First-principles data

[DFT-LDA] ordered In1.5Al0.5O3 (space group R3), neutral Al on the In site (Al_In) (site 1 of 3), 40-site supercell: average outward displacement of the defect's nearest neighbors = -0.168 Å, max. displacement of host atoms = 0.219 Å
[DFT-LDA] molybdenum ditelluride (space group P21/m): DOS within ~0.4 eV of EF = 0.355 states/eV per atom
[vdW-DF-cx] ordered RuGe0.25Si0.75 (space group R3), Mn on the Ru site (Mn_Ru) (next to 1 Ge, 6 Ru and 6 Si), 25% Mn doping: total magnetic moment per cell = 0.995 Bohr magnetons, largest single-site spin moment (m_max) = 1.071 Bohr magnetons
[PET-MAD-S 1.6 (machine-learned potential)] ordered Cs0.5K1.5Se3 (space group Cm): polycrystalline transverse sound velocity = 1.587 km/s, Debye temperature from elastic constants = 163.4 K
[GGA-PBE] TiW3 (space group Cmmm) (remark: doubtful: it includes the strain energy of another functional's geometry): formation energy from the elements = -0.01 eV atom⁻¹
[HSE] wurtzite boron phosphide, (10-10) surface plane, 8.3 Å slab: EA = 4.14 eV
[GGA-PBE] TiWNi2 (space group P4/mmm), (110) surface plane, 7.5 Å slab: magnetic moment per atom = 0.00 μB per atom
[DFT-LDA] TaWS2Se2 (space group P3m1), neutral interstitial S (S_i), 24-atom supercell, elemental reference states (remark: doubtful: it includes the strain energy of another functional's geometry): ΔEf = 0.93 eV
[GGA-PBEsol] Y3ScGaInN6 (space group Cm): formation energy from the elements = -1.24 eV atom⁻¹
[GGA-PBEsol] gaspéite (nickel(II) carbonate), neutral H at an interstitial site (H_i), 40-site supercell (remark: doubtful): total magnetic moment per cell = 0.045 Bohr magnetons, largest single-site spin moment (m_max) = 1.474 Bohr magnetons
[GGA-PBEsol] hexagonal yttrium oxysulphide (space group P-3m1), (11-20) surface plane, 5.6 Å slab: EA = 2.14 eV
[DFT-LDA] anatase (titania), (110) surface plane, 4.0 Å slab: calculated band gap = 1.81 eV; vs expt.: bulk TiO2 (anatase, I41/amd): band gap 3.23 eV
[GGA-PBE] NiSi (space group Pmmn), under +0.75% of biaxial strain in the (001) plane: DOS within ~0.4 eV of EF = 0.294 states/eV per atom
[GGA-PBEsol] In3Al3P4As2 (space group Cm), neutral Al on the In site (Al_In) (next to 4 P), 36-atom supercell, elemental reference states: ΔEf = -0.73 eV
[HSE06@PBE] HfZrGeSnO8 (space group I-4), neutral H interstitial, 24-atom cell: calculated energy separation between the highest filled and lowest empty states = 2.471 eV, total magnetic moment per cell = 1 Bohr magnetons, largest single-site spin moment (m_max) = 0.208 Bohr magnetons
[DFT-LDA] chalcopyrite CuInSe2 (space group I-42d), (110) surface, 8.3 Å film: ionization potential (IP) = 5.30 eV; vs expt.: CuInSe2 (I-42d): ionisation energy 5.65 eV (single crystal, (011) face, photoelectron spectroscopy)
[BLYP] GaAlNP (space group P3m1), neutral Ga on the P site (Ga_P) (next to 3 Al and 1 Ga), biaxially strained by +0.8% in the (0001) plane, cell of 32 atoms: calculated energy separation between the highest filled and lowest empty states = 0.000 eV
[GGA-PBEsol] L11 NiCu (space group R-3m), (10-10) surface plane, 4.2 Å slab (remark: doubtful: it includes the strain energy of another functional's geometry): E_surf = 2.73 J m⁻²
[rev-vdW-DF2] ordered InTe0.5Se0.5 (space group R3m), free-standing 2D crystal, 3-layer: calculated band gap = 0.48 eV
[GGA-PBEsol] FeB-type TiSi (space group Pnma): DOS within ~0.2 eV of EF = 0.284 states/eV per atom
[GGA-PBEsol] RuNiAl2 (space group P4/mmm), (110) surface plane, 10.5 Å slab: mean distance to the closest neighbouring atom = 2.487 Å, z_max − z_min of the slab's atomic positions = 8.430 Å, shortest interatomic distance = 2.416 Å
[GGA-PBEsol] Hf3Ta5C5 (space group Cm): cell volume per atom = 13.5 Å³ per atom
[PBEsol+D3(BJ)] ordered Al0.75In0.25As0.25Sb0.75 (space group R3m), (11-20) surface plane, 13.0 Å slab: ionization potential (IP) = 4.74 eV
[GGA-PBE] Al6AsNSb4 (space group P3m1) (remark: doubtful: the cell and its end members may not have kept one structure): mixing energy relative to Al3AsSb2 and Al3NSb2 in the P3m1 structure = 24.51 meV atom⁻¹